Calculated properties

1. MnAl (Pm-3m), +1.6% biaxial strain in the (110) plane: r²SCAN lowest ω_opt(Γ) (< 0 if imaginary) 281.9 cm⁻¹
2. Na₂SbO₃F (I4mm): r²SCAN lowest ω_opt(Γ) (< 0 if imaginary) 66.45 cm⁻¹, average high-frequency dielectric constant 2.821, n∞ (orientational average) 1.679, birefringence (ne − no) -0.121
3. zinc tin phosphide (ZnSnP₂) (P-4m2), under 2 GPa pressure: PBEsol lowest ω_opt(Γ) (< 0 if imaginary) 74.98 cm⁻¹, average lattice thermal conductivity at 300 K 51.15 W/m-K, in-plane (⊥ c) lattice thermal conductivity at 300 K 53.48 W/m-K, c-axis κ_lat at 300 K 46.49 W/m-K, orientation-averaged phonon thermal conductivity at 300 K for isotopically pure material 61.50 W/m-K; vs measured: ZnSnP2 (I-42d) at ambient pressure: thermal conductivity 4.2 W/(m K) (polycrystal, 300 K, flash thermal diffusivity)
4. HfTe (I4₁md), sheared by +2.25% between the [110] and [001] axes: MACE-MPA-0 (machine-learned potential) lowest ω_opt(Γ) (< 0 if imaginary) 84.52 cm⁻¹
5. AgCa₂Sb (Fm-3m): LDA lowest ω_opt(Γ) (< 0 if imaginary) 69.54 cm⁻¹
6. defect chalcopyrite manganese thiogallate, (001) biaxial strain, ε = -1.5%: PBEsol lowest ω_opt(Γ) (< 0 if imaginary) 98.04 cm⁻¹
7. CaSnTeO6 (P312): r²SCAN lowest ω_opt(Γ) (< 0 if imaginary) 128.9 cm⁻¹, c-axis κ_lat at 300 K 4.994 W/m-K, orientation-averaged phonon thermal conductivity at 300 K for isotopically pure material 10.10 W/m-K
8. AlCoMoW (F-43m): PBEsol lowest ω_opt(Γ) (< 0 if imaginary) 155.6 cm⁻¹